First-principles data

1. ZrReSi in P$\bar{6}$2m, no. 189: r²SCAN formation energy from the elements -0.83 eV/atom
2. ordered Sn$_{0.25}$Si$_{0.75}$ in C2, no. 5: r²SCAN formation energy from the elements 0.05 eV/atom
3. GeReSi17N30H11 in P1: r²SCAN formation energy from the elements -0.88 eV/atom
4. Zn3O2Te in P21: r2SCAN+rVV10 formation energy from the elements -1.21 eV/atom
5. ZnAl2SiO6 in Cmcm: r²SCAN formation energy from the elements -2.91 eV/atom
6. Bi$_{2}$ZrO$_{5}$ in P1, no. 1: r2SCAN+rVV10 formation energy from the elements -2.19 eV/atom
7. Sn$_{2}$Sb$_{2}$Se$_{5}$ in P$\bar{3}$m1, no. 164: optB86b-vdW formation energy from the elements -0.35 eV/atom; vs experiment: Sn2Sb2Se5 (phase not stated): formation enthalpy -338.6 kJ/mol (298 K, EMF)
8. LaMnF$_{6}$ in P2$_{1}$/c, no. 14: r2SCAN+U formation energy from the elements -3.61 eV/atom
9. SrSi2 in Pnma: r²SCAN formation energy from the elements -0.39 eV/atom; vs experiment: SrSi2 (I41/amd): formation enthalpy -120.9 kJ/mol (298 K, Knudsen effusion mass spectrometry and weight loss)
10. L21 Co$_{2}$FeSi: r²SCAN formation energy from the elements -0.42 eV/atom; vs experiment: formation enthalpy -154 kJ/mol (powder, 298 K, high-temperature direct synthesis calorimetry)
11. In$_{2}$Ge$_{3}$Sb$_{2}$ in Imm2, no. 44: r2SCAN+rVV10 formation energy from the elements 0.01 eV/atom
12. Zr$_{4}$IrSi$_{4}$ in C2/m, no. 12: r²SCAN formation energy from the elements -1.02 eV/atom